When tetragonal hafnium titanate (110) in I41md (9.4 Å thin film) is calculated with PBEsol+U, the electron affinity χ is 4.45 eV.

When InPS4 (I-4) is measured, the band gap is 3.44 eV. When tetragonal InPS4 in I-4 is calculated with HSE06@PBE, the computed largest energy gap near the Fermi level is 3.334 eV and the computed ε(lowest unoccupied) − ε(highest occupied) is 3.334 eV.

When ScInN2 in R-3m (under -2% of biaxial strain in the (0001) plane ({111} on the underlying cubic axes)) is calculated with DFT (PBEsol), the computed largest energy gap near the Fermi level is 1.620 eV and the computed ε(lowest unoccupied) − ε(highest occupied) is 1.620 eV.

When monoclinic Sb4Se3Te3 in C2/m is calculated with PET-OMAD-S+D3(BJ) (machine-learned potential), the GH is 21.57 GPa, the Young's modulus E in the Hill approximation is 56.32 GPa, the Poisson's ratio (Hill) is 0.305, the aggregate compressional wave velocity VP is 3.377 km s⁻¹, the polycrystalline shear wave velocity is 1.788 km s⁻¹ and the Debye temperature derived from elastic moduli is 197.8 K.

We ran DFT (PBEsol) on the (101) surface of MoNi in P4/mmm (12.8 Å film) and found that its WF is 4.93 eV.

When a (111) film of ScIn3 (about 13 Å thick) is calculated with DFT (PBEsol), the a-axis lattice constant is 6.298 Å, the average nearest-neighbor distance ⟨dNN⟩ is 3.072 Å and the thickness between the outermost atoms is 10.69 Å.

When a sheet of SnGeCr2Te6 is calculated with DFT (PBEsol), the computed Eg is 0.15 eV.

We ran DFT (PBEsol) on Sb substituting for Si in alpha-cristobalite SiO2 in P41212 (1 in 8) and found that its total magnetization of the cell is 1 μB and its largest local magnetic moment (spin contribution) is 0.212 μB.

We ran MACE-MPA-0 (machine-learned potential) on AlIn2GaN2As2 in P2 and found that its formation energy per atom is -0.18 eV atom⁻¹.

When the (11-20) surface of Hg4ZnSe5 in R3m (4.3 Å film) is calculated with DFT (PBEsol), the computed Eg is 1.28 eV.

When tetragonal ScAlN2 in P4/mmm is calculated with r2SCAN meta-GGA, the computed lowest direct bandgap is 1.058 eV.

We ran HSE06@PBE on beta-trisilicon tetranitride (0001) in P63/m (5.8 Å thin film) and found that its E_vac − E_VBM is 7.08 eV.

When a sheet of AsN is calculated with DFT (PBEsol), the electron affinity χ is 3.32 eV.

When a (001) film of Al2Si2O7 (approximately 9 Å thick, indexed in the unit cell of the ordered structure) is calculated with DFT-LDA, the electron affinity χ is 2.53 eV.

We ran DFT (PBE) on a Ga_Zn center (site 2 of 3) in monoclinic Mg2Zn3O5 in Cm (1 out of 9) and found that its a-axis lattice constant is 10.84 Å, its b-axis lattice constant is 3.288 Å, its unit-cell parameter c is 8.015 Å, its avg. dopant–NN distance (4 neighbors) is 1.913 Å and its change in average atomic volume is 0.885 %.

We ran DFT (PBEsol) on α-cristobalite germanium oxide (001) (9.1 Å thin film) (remark: doubtful: it includes the strain energy of another functional's geometry) and found that its specific surface energy is 1.54 J/m².

When GeS (Pnma) is measured, the band gap is 1.65 eV. When orthorhombic germanium(II) sulfide is calculated with rev-vdW-DF2, the computed Eg is 1.08 eV.

We ran DFT (PBEsol) on a neutral N_i center in gallium(III) nitride (supercell size: 36 atoms, chemical potential limit: N-rich) and found that its E_form is 4.56 eV.

When NbO (Pm-3m) is measured, a = 4.21 Å (X-ray diffraction) and the density is 7.3 g/cm³ (X-ray). When cubic niobium(II) oxide in Pm-3m is calculated with DFT (PBEsol), the a-axis lattice constant is 4.191 Å, the ρ is 7.369 g/cm^3, the average nearest-neighbor distance ⟨dNN⟩ is 2.096 Å and the minimum nearest-neighbour distance is 2.096 Å.

We ran DFT (PBEsol) on a (001) film of lead(II) selenide (~9 Å thick) and found that its E_vac − E_VBM is 4.58 eV.

When monoclinic Al7GaTe3Se3S2 in Pm is calculated with PBE+D4 (remark: doubtful: it includes the strain energy of another functional's geometry), the formation energy per atom is -0.55 eV atom⁻¹.

When CuRu3 in Pm-3m is calculated with DFT (PBEsol), the ΔE_mix vs. Fm-3m Cu and Fm-3m Ru is 303.1 meV per atom, the Poisson's ratio (Hill) is 0.321, the aggregate compressional wave velocity VP is 6.118 km s⁻¹, the polycrystalline shear wave velocity is 3.143 km s⁻¹ and the Debye temperature derived from elastic moduli is 445.3 K.

When Te substituting for Cl in a sheet of Ge4P2BrCl (1 in 4) is calculated with DFT (PBEsol), the a-axis lattice constant is 3.702 Å, the b-axis lattice constant is 4.414 Å, the thickness between the outermost atoms is 8.534 Å, the avg. dopant–NN distance (2 neighbors) is 2.684 Å and the relative change in area per atom is -0.503 %.

We ran PET-MAD-S 1.6 (machine-learned potential) on monoclinic SnPbSi6C4Ge4 in Pm and found that its bulk modulus B0 is 102 GPa.